[PBE] theta-Al2O3 (C2/m) (remark: without LO-TO splitting): highest zone-center phonon = 803 cm⁻¹; vs lab value: Al2O3 (corundum, R-3c): highest zone-centre phonon = 751 cm⁻¹ (ceramic, Raman backscattering)
[SCAN] cubic VC, +1% isotropic strain within the (001) plane: computed band gap = 0.00 eV; vs lab value: unstrained VC (NaCl type, Fm-3m): band gap = 0 eV (a metal, no gap)